Simulation summary

## HgZn4S4Te (#160)
r2SCAN+rVV10 results
volume: 22.2 Å³/atom

## HfPt2Ga (#194), (11-20) plane strained biaxially by +1.5%
SCAN+rVV10 results
volume: 16.6 Å³/atom

## NbRuNiCu (#47)
DFT-LDA results
volume: 12.7 Å³/atom

## LaIrAsO (P4/nmm)
MACE-MPA-0 (machine-learned potential) results
volume: 18.0 Å³/atom

## LiAgGa2S4 (#121), (001) plane strained biaxially by +1.2%
SevenNet-l3i5 (machine-learned potential) results
volume: 21.3 Å³/atom

## Ba2TiSnO6 (#225), at p = 1.5 GPa
PET-OMat-S (machine-learned potential) results
volume: 13.8 Å³/atom

## 3C-aluminium nitride
DFT-LDA results
volume: 10.2 Å³/atom
observed: AlN (P63mc): volume 10.43 Å³/atom (diffraction)

## FePt2Zn (#123)
HISS results
volume: 14.4 Å³/atom

## silicon(II) sulfide (#36)
vdW-DF3-opt2 results
volume: 21.9 Å³/atom

## Ba2SrPbPt2O6 (Cm), -0.8% biaxial strain in the (010) plane
hybrid DFT (HSE06) results
volume: 16.3 Å³/atom

## LiNbO3-type magnesium titanium trioxide
PET-OMAD-S (machine-learned potential) results
volume: 10.1 Å³/atom
observed: MgTiO3 (R-3): volume 10.26 Å³/atom (diffraction)

## V2Ru2Co3Pt (#69)
DFT (PBEsol) results
volume: 12.1 Å³/atom

## ZrNbCGe (P-3m1)
hybrid DFT (HSE06) results
volume: 15.2 Å³/atom

## Sc4AsSe3 (Cmmm)
hybrid DFT (HSE06) results
volume: 20.3 Å³/atom

## MgLuNi2P2 (#164)
hybrid DFT (HSE06) results
volume: 15.2 Å³/atom

## Mg2PtAl (#194)
DFT (r2SCAN) results
volume: 17.7 Å³/atom